Computed values

compound  symmetry  case  theory  remark  result  experimental value
Ca4N4SeS  C2  -  HISS  -  volume 18.8 Å³/atom  -
FeCoScGe2  I-4m2  -  DFT (LDA)  -  energy of formation -0.57 eV/atom  -
Zn2Rb2OSe2  C2/m  -  MACE-MPA-0 (machine-learned potential)  -  volume 25.0 Å³/atom  -
GaLaSi  P-6m2  -  DFT-r2SCAN  doubtful: two programs disagree under PBEsol  mean Fermi velocity 4.888 10⁵ m/s; Drude plasma energy (mean over directions) 3.022 eV; Drude plasma energy (in the basal plane) 3.228 eV  -
CaRhZn5  P4/mmm  -  DFT (LDA)  -  volume 17.0 Å³/atom  -
AlGaSc3N5  R3m  uniaxial [0001] strain of +3%, laterally clamped  PET-OMat-S (machine-learned potential)  -  energy relative to the unstrained cell 10.56 meV/atom; uniaxial stress, positive in tension 8.382 GPa  -
Cu2In  Fd-3m  -  DFT-r2SCAN  without LO-TO splitting  top optical phonon 295 cm-1  -
InPdTi  P63/mmc  -  SCAN+rVV10  -  volume 16.9 Å³/atom  -
LaCdSi  I41md  -  DFT-PBEsol  -  lowest optical phonon at the zone centre (negative if imaginary) 63.47 cm⁻¹  -
Ti5NbC3N3  P4mm  -  DFT-r2SCAN  -  calculated band gap 0.00 eV  -
PbSnFe2  Imm2  -  AM05  doubtful: it includes the strain energy of another functional's geometry  energy of mixing from FeSn and FePb in the P6/mmm structure 9.870 meV/atom  -
Sn2Zn2Cu4Se7S  P1  3 GPa  DFT-r2SCAN  without LO-TO splitting  top optical phonon 327 cm-1  -
Sr2IrPtIn4  Amm2  -  DFT (LDA)  -  density of states within about 0.2 eV of the Fermi level 0.445 states/eV per atom  -
ZnY6GeN8  P-42m  -  vdW-DF2  -  volume 17.7 Å³/atom  -
CdZnTe2  P3m1  -  PET-OMAD-S (machine-learned potential)  -  mean lattice thermal conductivity at 300 K 3.510 W/(m K); lattice thermal conductivity across the c axis at 300 K 3.635 W/(m K); lattice thermal conductivity along the c axis at 300 K 3.259 W/(m K); mean lattice thermal conductivity at 300 K with a single isotope of each element 3.582 W/(m K)  Cd0.5Zn0.5Te (alloy, F-43m): thermal conductivity 2.473 W/(m K) (295 K, photopyroelectric diffusivity and effusivity)
AlGaP2  P-4m2  6 GPa  DFT-r2SCAN  -  change in volume -5.751 %  -